DFT results

At the PBE level, In5GaAlN7 (R3m) shows a lattice parameter along the a axis of 3.452 Å, a cell parameter along the c axis of 59.63 Å, a mass density of 6.224 g/cm³, an average nearest-neighbor distance of 2.070 Å, a minimum distance from Al to its nearest neighbors of 1.876 Å and a longest Al–X distance (X = first-shell neighbor) of 2.062 Å.

According to r²SCAN, CaI₂ (No. 58) (+0.8% uniaxial strain along [010]) has a calculated smallest valence-to-conduction band gap at the same k-point of 3.959 eV.

At the r²SCAN level, SnGeSeTe (P4mm) shows an effective mass of electrons of 0.21 m_e.

At the rigid-ion Morse (force field) level, ordered Zr₀.₅Ti₀.₅O₂ (No. 115) (at 5 GPa) shows an atomic volume of 10.8 Å3/atom.

At the PBE level, Mg₂ZrSnO₆ (No. 123) shows an atomic volume of 13.4 Å3/atom.

According to vdW-DF-cx, NaBiS₂ (No. 166) (remark: without LO-TO splitting) has a top zone-centre optical mode of 253 cm^-1.

According to PBE, YbO (Fm-3m) (remark: doubtful; without LO-TO splitting) has a top zone-centre optical mode of 240 cm^-1.

At the PBE level, rock salt ZrN shows an atomic volume of 12.3 Å3/atom. In experiments on it, the volume is 11.99 Å³/atom (diffraction).

At the HSE06@PBE level, Cd₄SnSiO₈ (No. 216) shows a calculated E_gap of 2.12 eV.

According to PBEsol, RuMo₂Si₆ (No. 164) has an atomic volume of 15.2 Å3/atom.

At the PBEsol level, ScNbNi₂ (No. 6) (-2.4% uniaxial strain along [100]) shows an atomic volume of 14.6 Å3/atom.

According to PBE, AuCu3-type YSn3 (Pm-3m) (remark: doubtful) has an average DOS within approximately ±0.4 eV of the Fermi level of 0.457 states/eV per atom.